First-principles data

Formula & Symmetry & Theory & Result & observed \\
\hline
rhombohedral CaCl$_{2}$ & R$\bar{3}$m & DFT-r2SCAN & atomic volume 29.0 A^3/atom & CaCl2 (Pnnm): volume 28.09 Å³/atom (diffraction) \\
orthorhombic VCr$_{2}$SiB$_{4}$ & Pmmm & DFT-PBE & atomic volume 8.5 A^3/atom & - \\
Fe3O5 & P-1 & r2SCAN+U & calculated density 5.10 g/cm³; density of states at the Fermi level 0.053 per eV per atom & - \\
monoclinic NbI$_{4}$ & Cc & DFT-r2SCAN & net magnetization 0.00 Bohr magnetons per atom & - \\
BaAl2O4 & Ama2 & DFT-r2SCAN & calculated density 4.08 g/cm³; cohesive energy of the solid 6.27 eV/atom & BaAl2O4 (P63): density 3.99 g/cm³ \\
zincblende MgTe & - & the RPA on the volume (on PBEsol's orbitals) & equilibrium volume V$_{0}$ within the random phase approximation (RPA) 33.24 A^3/atom & MgTe (P63mc): volume 32.42 Å³/atom (diffraction) \\
rhombohedral Zr$_{2}$BeC$_{2}$ & R3m & DFT-r2SCAN & calculated density 6.22 g/cm³; cohesive energy of the solid 6.87 eV/atom; density of states at the Fermi level 0.092 per eV per atom & - \\
MnBO3 & C2/c & DFT-r2SCAN & computed E$_{gap}$ 0.76 eV & - \\